With PBE+U, we obtain for NaCdFeF6 (P321, trigonal) a total magnetic moment per atom of 0.56 μ_B/atom.

With MACE-MPA-0 (machine-learned potential), we obtain for HfZrNi2Sn2 (R3m, rhombohedral) ((11-20) in-plane biaxial strain of +3%) a strain energy of 23.65 meV atom⁻¹ and a direction-averaged in-plane stress σip (positive for tension) of 6.206 GPa.

With r2SCAN, we obtain for Li6SbBi (R-3m, rhombohedral) ((0001) in-plane biaxial strain of +1%) (remark: doubtful) a minimum first-shell coordination distance d_min of Li of 2.836 angstrom and a maximum distance from Li to its first-shell neighbors of 2.896 angstrom.

With PBE, we obtain for RuCo4Si10 (C2/m, monoclinic) (external pressure of 8 GPa) a calculated Eg of 0.00 eV.

With rev-vdW-DF2, we obtain for SnTiMoTe6 (Cm, monoclinic) a minimum first-shell coordination distance d_min of Sn of 2.951 angstrom and a maximum distance from Sn to its first-shell neighbors of 3.040 angstrom.

With PBE, we obtain for ordered Ga0.75Al0.25N (Pm, monoclinic) ((001) in-plane biaxial strain of -1%) a maximum distance from Al to its first-shell neighbors of 1.908 angstrom and a strain along the (001) plane normal of 0.607 %.

Calculations on ordered In0.5Ga0.5S (P-6m2, hexagonal) ((0001) in-plane biaxial strain of +4.5%) with GW (G₀W₀@PBE) yield a calculated minimum vertical band gap of 0.921 eV.

Calculations on a sheet of MoSe2 with PBE yield a work function φ of 5.06 eV.

With MACE-MPA-0 (machine-learned potential), we obtain for MnGe3S2Se2 (Imm2, orthorhombic) ((001) in-plane biaxial strain of +3%, no out-of-plane cell relaxation) a strain energy of 18.19 meV atom⁻¹ and a direction-averaged in-plane stress σip (positive for tension) of 4.341 GPa.

Calculations on ScMn2SbO6 (Fm-3m) with PBE (remark: not the ground state) yield a largest local magnetic moment (spin contribution) of 4.565 μ_B. As measured, ScMn2SbO6 (R3) has an ordered moment of 4.62 μB (for Mn, 4 K, neutron powder diffraction).

Calculations on BiNbBr8 (C2/m, monoclinic) ((001) in-plane biaxial strain of +1.5%, no out-of-plane cell relaxation) with PBE+D3(BJ) yield a strain energy of 1.337 meV atom⁻¹ and a direction-averaged in-plane stress σip (positive for tension) of 0.501 GPa.

With PBEsol, we obtain for LaMnO3 (R-3, rhombohedral) (remark: not the ground state; doubtful) a mean density of states in a window of roughly ±0.2 eV centred on EF of 0.314 states/eV per atom and a spin polarisation of the electronic states near the Fermi level of 87.81 %.

With GFN1-xTB (tight binding), we obtain for BAs (P63/mmc, hexagonal) ((0001) in-plane biaxial strain of +1%, no out-of-plane cell relaxation) (remark: without LO-TO splitting) a maximum zone-center phonon frequency (no LO-TO splitting) of 803 cm-1. When unstrained BAs (zinc blende, F-43m) is measured, the highest zone-centre phonon is 697.7 cm⁻¹ (single crystal, Raman spectroscopy).

With PBE, we obtain for In3Sn (C2/m, monoclinic) (remark: doubtful) a N(EF) of 0.434 states/eV per atom.

With WC, we obtain for MgH2 (Pnma, orthorhombic) a mean atomic volume of 8.2 A^3/atom. Experimentally, MgH2 (P42/mnm) has a volume of 10.27 Å³/atom (diffraction).

Calculations on LaLuO3 (P-3m1, trigonal) with PBE0@PBE (remark: doubtful) yield a calculated Eg of 6.15 eV. In experiments on LaLuO3 (Pnma), the optical gap is 5.6 eV (at an unstated temperature, on a single crystal).

With PBEsol, we obtain for Na2CoAlO4 (C2/m, monoclinic) a bulk modulus B0 of 146 GPa.

Calculations on Pt with LDA yield an elastic constant C44 of 90.28 GPa, a Poisson's ratio (Hill) of 0.395, an aggregate compressional wave velocity VP of 4.285 km s⁻¹, a S-wave velocity of the polycrystalline material of 1.783 km s⁻¹ and an elastic Debye temperature θD of 245.0 K. Measurements on it find a C44 of 77 GPa (extrapolated to 0 K), a Poisson's ratio of 0.39, a longitudinal speed of sound of 3.96 km/s (polycrystal, 293 K), a transverse speed of sound of 1730 m/s, or 1.73 km/s (293 K) and a Debye temperature of 229 K.

Calculations on HfVCd (I4mm) with PBEsol yield a mean density of states in a window of roughly ±0.2 eV centred on EF of 0.995 states/eV per atom and a mean carrier speed at the Fermi energy of 2.637 10⁵ m/s.

With WC, we obtain for ordered Sn0.5Ge0.5O2 (P2/c, monoclinic) ((001) in-plane biaxial strain of -2%) (remark: doubtful) a reciprocal of the direction-averaged inverse hole effective mass of 0.775 m0.

With GW (G₀W₀@PBE), we obtain for NaOH (Pbcm) a calculated minimum vertical band gap of 6.307 eV.

Calculations on W2MoC2Si (Amm2, orthorhombic) with PET-MAD-S 1.6 (machine-learned potential) yield a mean atomic volume of 12.1 A^3/atom.

With MS2, we obtain for Fe2Co2PdNi3 (Pmm2, orthorhombic) (+4.5% [100]/[010] shear strain) a total magnetic moment per atom of 1.44 μ_B/atom.

Calculations on GeBiSbTe4 (C2/m, monoclinic) ((010) in-plane biaxial strain of +1%) with r2SCAN yield a cell length a of 26.99 angstrom, a unit-cell parameter b of 4.267 angstrom, a cell parameter along the c axis of 7.600 angstrom, a mass density of 6.970 g/cc, an avg. NN distance rNN of 2.998 angstrom and a minimum first-shell coordination distance d_min of Ge of 2.960 angstrom.